DFT results

We ran r²SCAN+rVV10 on monoclinic As5 Ru1 Si2 Sn1 (P2₁/c, no. 14) and found that its magnetic moment per atom is 0.0 μB/atom.

When ThFe2GeC (Cmcm) is calculated with DFT-PBEsol, the magnetic moment per atom is 0.0 μB/atom.

When tetragonal F5 Ga1 Ni1 (I4̄2d, no. 122) is calculated with r²SCAN+U, the magnetic moment per atom is 0.0 μB/atom.

When rhombohedral Ga3 Sn1 V1 (R3̄m, no. 166) is calculated with DFT-r2SCAN, the magnetic moment per atom is 0.0 μB/atom.

When orthorhombic La2 Mg1 Ni1 O5 (Pnma, no. 62) is calculated with r²SCAN+U, the magnetic moment per atom is 0.0 μB/atom.

We ran DFT-r2SCAN on Hf3V6MnAl2 (P3m1) (remark: the magnetic order is undecided) and found that its magnetic moment per atom is 0.0 μB/atom.

We ran DFT-r2SCAN on orthorhombic Ir2 Ni1 (Immm, no. 71) and found that its magnetic moment per atom is 0.0 μB/atom.

We ran r²SCAN+rVV10 on orthorhombic As2 Rh5 (Cmcm, no. 63) and found that its magnetic moment per atom is 0.0 μB/atom.

We ran DFT-r2SCAN on orthorhombic Mo1 O1 S3 Sr2 (Pca2₁, no. 29) and found that its magnetic moment per atom is 0.0 μB/atom.

When hexagonal In1 N3 Ti3 (P6₃/mmc, no. 194) is calculated with DFT-r2SCAN (remark: the magnetic order is undecided), the magnetic moment per atom is 0.0 μB/atom.

We ran r²SCANh on Ti2P4TeSe11 (P1) and found that its magnetic moment per atom is 0.0 μB/atom.

When NbWCo2 (R3m) is calculated with DFT-r2SCAN, the magnetic moment per atom is 0.0 μB/atom.

We ran DFT-r2SCAN on triclinic Fe5 Ga1 Ge1 S16 Zn5 (P1, no. 1) and found that its magnetic moment per atom is 0.9 μB/atom.

Experiment gives Cd1 O3 V1 (Pnma) a net moment of 0.2 μB/atom (roughly, at 2 K, by SQUID magnetometry, on a polycrystal). When orthorhombic Cd1 O3 V1 (Imma, no. 74) is calculated with r²SCAN+U (remark: the magnetic order is undecided), the magnetic moment per atom is 0.2 μB/atom.

When triclinic Al2 Ca1 S6 Ta1 (P1, no. 1) is calculated with DFT-r2SCAN (remark: the magnetic order is undecided), the magnetic moment per atom is 0.0 μB/atom.

We ran r²SCAN+U on CuTiO2 (Pmma) and found that its magnetic moment per atom is 0.0 μB/atom.

We ran DFT-r2SCAN on orthorhombic Fe1 Pd1 W2 (Cmme, no. 67) (remark: the magnetic order is undecided) and found that its magnetic moment per atom is 0.0 μB/atom.

We ran DFT-r2SCAN on monoclinic Ge2 N1 (P2₁, no. 4) and found that its magnetic moment per atom is 0.0 μB/atom.

When orthorhombic Cu1 Ge1 In2 O6 (Pnma, no. 62) is calculated with DFT-r2SCAN, the magnetic moment per atom is 0.0 μB/atom.

We ran r²SCAN+rVV10 on monoclinic Ag1 In1 Se3 Zn1 (Cm, no. 8) and found that its magnetic moment per atom is 0.0 μB/atom.

We ran DFT-r2SCAN on triclinic Au2 Bi1 Si3 (P1̄, no. 2) and found that its magnetic moment per atom is 0.0 μB/atom.

When hexagonal N2 Re1 W1 (P6₃/mmc, no. 194) is calculated with DFT-r2SCAN, the magnetic moment per atom is 0.0 μB/atom.

When monoclinic La1 Ni1 S5 Y1 (P2₁/m, no. 11) is calculated with r²SCAN+rVV10, the magnetic moment per atom is 0.0 μB/atom.

We ran HSE06+D3 on monoclinic Cr2 Sn1 Te5 (P2₁/m, no. 11) (remark: the magnetic order is undecided) and found that its magnetic moment per atom is 0.0 μB/atom.